PET-OMat-S (machine-learned potential) run on wurtzite CdSe (P63mc) finished: average volume per atom = 29.9 A^3/atom [observed: volume 28.05 Å³/atom (diffraction)]
DFT-PBEsol run on AuCu₃Sn₄ (#51) finished: average volume per atom = 19.5 A^3/atom
PBE+D3(BJ) run on TaZrGe₂O₈ (#25) finished: average volume per atom = 10.8 A^3/atom
PET-OMat-S (machine-learned potential) run on GaAl₂N₃ (#8), Cm order with 44% unlike pairs finished: average volume per atom = 11.0 A^3/atom
PET-OMAD-S (machine-learned potential) run on Sn2SbTaO6 (P4/mmm), at 8 GPa finished: average volume per atom = 13.2 A^3/atom
MACE-MPA-0 (machine-learned potential) run on MnFe₄Ni₁₁ (#8) finished: average volume per atom = 11.3 A^3/atom
DFT-PBEsol run on GeSiO₄ (#5) finished: average volume per atom = 15.6 A^3/atom
DFT (LDA) run on rubidium hydroxide (#11) finished: average volume per atom = 15.0 A^3/atom